DFT results

Task: estimate the revTPSS result for Ni2Sn [P63/mmc].
Answer: heat of formation -0.23 eV atom⁻¹

Task: estimate the r2SCAN meta-GGA result for Y3Ni13B2 [P6/mmm].
Answer: magnetic moment per atom 0.10 Bohr magnetons per atom
In the lab, Y3Ni13B2 (phase not stated) shows a saturation moment per atom of 0.0139 μB (5 K, in 5 T, weak ferromagnetism).

Task: estimate the RPBE result for Mg2SnO4 [Pbam].
Answer: heat of formation -2.07 eV atom⁻¹

Task: estimate the SevenNet-0 (machine-learned potential) result for IrAl5Cu [P-6m2].
Answer: Hill-averaged shear modulus G_H 29.89 GPa, VRH-averaged elastic modulus E 82.71 GPa, elastic modulus C11 153.5 GPa, elastic modulus C12 100.4 GPa, elastic modulus C13 90.56 GPa and elastic modulus C33 201.7 GPa

Task: estimate the PBE+U result for Rb2K2Cr2O5 [P21/c].
Answer: volume 18.8 Å³ per atom

Task: estimate the r²SCAN+rVV10 result for Ni3Au3Sn2 [Amm2].
Answer: calculated band gap 0.00 eV

Q: What does DFT (PBEsol) give for Ga3Al2As2Sb3 [Imm2]?
A: The longest As–X distance (X = first-shell neighbor) is 2.515 Å.

Task: estimate the PET-MAD-S 1.6 (machine-learned potential) result for NbSiC2 [P3m1].
Answer: lowest zone-centre optic mode frequency (negative when imaginary) 107.0 cm⁻¹

Q: What does DFT (PBEsol) give for SnGe2Si3N8 [Pm]?
A: The average electron effective mass is 0.36 m0.

Task: estimate the PET-MAD-S 1.6 (machine-learned potential) result for BeNi [Pm-3m] (-0.8% biaxial strain in the (001) plane).
Answer: lowest zone-centre optic mode frequency (negative when imaginary) 499.3 cm⁻¹

Task: estimate the DFT-LDA result for InGa2PAs2 [I-4m2].
Answer: volume 23.0 Å³ per atom

Q: What does DFT (PBEsol) give for ordered Sc0.5In0.5N [P3m1] ((0001)-plane biaxial strain: +0.75%)?
A: The out-of-plane strain normal to (0001) is -1.059 %.

Q: What does PBEsol0 give for MnCdTe2 [R3m] (ferromagnetic)?
A: The maximum atom-resolved spin moment is 4.483 μ_B.

Q: What does DFT (PBE) give for WCrO4 [P-421m]?
A: The magnetic moment per atom is 0.00 Bohr magnetons per atom.

Q: What does DFT (PBE) give for LaAsTe3 [P21/m] (+1.5% [100] uniaxial strain)?
A: The elastic strain energy is 1.809 meV per atom and the tension-positive uniaxial stress is 1.238 GPa.

Task: estimate the PET-OMat-S (machine-learned potential) result for rocksalt TiN [Fm-3m] (external pressure of 3 GPa).
Answer: volume 9.5 Å³ per atom
Experiment gives TiN (Fm-3m) at ambient pressure a volume of 9.51 Å³/atom (diffraction).

Task: estimate the PBEsol+D3(BJ) result for ZnCdS2O8 [Amm2].
Answer: calculated lowest direct band-gap energy E_dir 3.879 eV

Task: estimate the HSE06@PBE result for ordered W0.5Mo0.5Te2 [P-6m2] (+1.5% equibiaxial strain in (0001), other strain components zero).
Answer: calculated lowest direct band-gap energy E_dir 1.342 eV

Q: What does PET-OMAD-S (machine-learned potential) give for NaCl-type TlBr (-1.2% [001] uniaxial strain)?
A: The elastic strain energy is 0.770 meV per atom and the tension-positive uniaxial stress is -0.608 GPa.

Q: What does r2SCAN meta-GGA give for CaF2 [Fm-3m]?
A: The calculated band gap is 8.06 eV.
Experiment gives CaF2 (Fm-3m) a band gap of 12.2 eV.

Q: What does DFT (PBE) give for NiAs-type CrTe [P63/mmc]?
A: The magnetic moment per atom is 1.71 Bohr magnetons per atom.
As measured, it has a saturation moment per atom of 1.2 μB (extrapolated to 0 K).

Q: What does GFN1-xTB (tight binding) give for SnSi2 [I-4m2] ((001)-plane biaxial strain: -0.75%)?
A: The volume is 25.0 Å³ per atom.

Task: estimate the DFT (PBE) result for Cs2AgInCl6 double perovskite.
Answer: volume 30.2 Å³ per atom
As measured, it has a volume of 28.68 Å³/atom (213 K, diffraction).

Task: estimate the DFT (PBEsol) result for a nanosheet of Mo3Se5Te (remark: doubtful).
Answer: average electron effective mass 0.62 m0

Q: What does rigid-ion Morse (force field) give for BaSrSnTiO6 [Pmmm] (+0.5% [001] uniaxial strain)?
A: The volume is 13.1 Å³ per atom.

Q: What does r2SCAN meta-GGA give for CsAuSe [Cmcm] ((001)-plane biaxial strain: +0.75%) (remark: without LO-TO splitting)?
A: The highest-frequency Γ mode without LO–TO splitting is 229 cm⁻¹.

Task: estimate the PET-OMAD-S (machine-learned potential) result for cubic K2SnCl6 [Fm-3m].
Answer: E − E(P4/mnc) 4.33 meV per atom

Q: What does MACE-MPA-0 (machine-learned potential) give for CaFe2PAs [I4mm] (-1% [100] uniaxial strain)?
A: The volume is 15.3 Å³ per atom.

Q: What does non-SCC DFTB (tight binding) give for orthorhombic tridymite (SiO2) [C2221] (+1.5% [010] uniaxial strain)?
A: The volume is 14.0 Å³ per atom.
Experimentally, unstrained SiO2 (C2221) has a volume of 15.08 Å³/atom (diffraction).

Task: estimate the PBE+D3(BJ) result for ordered CuS0.5Se0.5 [P3m1].
Answer: average DOS within approximately ±0.4 eV of the Fermi level 0.348 states/eV per atom

Task: estimate the MACE-MPA-0 (machine-learned potential) result for Ta6O [C2/m] ((001)-plane biaxial strain: -1%).
Answer: elastic strain energy 3.662 meV per atom and mean in-plane stress (negative in compression) -3.604 GPa

Q: What does rigid-ion Morse (force field) give for TiSiO4 [Cmmm] (-0.75% [100] uniaxial strain)?
A: The volume is 9.3 Å³ per atom.